First-principles data

crystal & symmetry & functional & bulk modulus [GPa] & experiment \\
\hline
tetragonal intermetallic TaNb$_2$Ru$_9$ & P4/mmm & PET-MAD-S 1.6 (machine-learned potential) & 240 & - \\
wurtzite CdSe & P63mc & BLYP & 39 & bulk modulus = 53 GPa (wurtzite) \\
Ag2PbGeO4 & P-3m1 & LDA & 108 & - \\
NbSiC2 & P63mc & PBEsol & 200 & - \\
zinc-blende ScN & F-43m & MACE-MPA-0 (machine-learned potential) & 142 & ScN (Fm-3m): bulk modulus = 221 GPa (powder, synchrotron XRD in a diamond anvil cell to 53.9 GPa) \\
trigonal Sc$_2$InGaO$_6$ (scandium indium gallium oxide) & P$\bar{3}$m1 & PBEsol & 168 & - \\
beta-HgS & F-43m & LAK & 53 & HgS (cinnabar, P3121): bulk modulus = 19.4 GPa (powder, compressibility data) \\
TaNbSe5 & P2/m & MACE-MPA-0 (machine-learned potential) & 5 & - \\
WMoO4 & P-6m2 & PBE+D3(BJ) & 107 & - \\
trigonal Pb$_4$MgSnTe$_6$ (lead magnesium tin telluride) & P$\bar{3}$m1 & PBE & 40 & - \\
monoclinic YGa$_2$AlN$_4$ (yttrium gallium aluminum nitride) & Pm & PET-OMAD-S+D3(BJ) (machine-learned potential) & 163 & - \\
tetragonal intermetallic TiVNbCo$_9$ & P4mm & MACE-MPA-0 (machine-learned potential) & 209 & - \\
rhombohedral Mg$_2$BeZnTe$_4$ (magnesium beryllium zinc telluride) & R3m & MACE-MPA-0 (machine-learned potential) & 46 & - \\
PtCu5 & C2/m & MACE-MPA-0 (machine-learned potential) & 149 & - \\
tetragonal intermetallic ScZn$_2$ & I4/mmm & PBEsol & 85 & - \\
rhombohedral GaAl$_5$N$_6$ (gallium aluminum nitride) & R3 & PBEsol & 200 & - \\
zinc blende AlP & - & SevenNet-0 (machine-learned potential) & 86 & bulk modulus = 95 GPa \\
open-framework Si (Si24) & Cmcm & PBE & 77 & bulk modulus = 91 GPa (powder, synchrotron X-ray diffraction in a diamond anvil cell) \\
trigonal TiSn$_2$S$_4$Se$_2$ & P3m1 & PET-MAD-S 1.6+D3(BJ) (machine-learned potential) & 40 & - \\
cubic Li$_3$Bi & Fm$\bar{3}$m & rVV10 & 28 & - \\
rhombohedral YAlN$_2$ (yttrium aluminum nitride) & R$\bar{3}$m & PET-OMAD-S (machine-learned potential) & 200 & - \\
cubic TcO$_3$ (technetium oxide) & Pm$\bar{3}$m & LDA & 247 & - \\
tetragonal Li$_4$Fe$_4$As$_3$Bi & P4mm & MACE-MPA-0 (machine-learned potential) & 50 & - \\
trigonal Sn$_2$HgSeTe$_2$ & P$\bar{3}$m1 & PET-OMAD-S (machine-learned potential) & 50 & - \\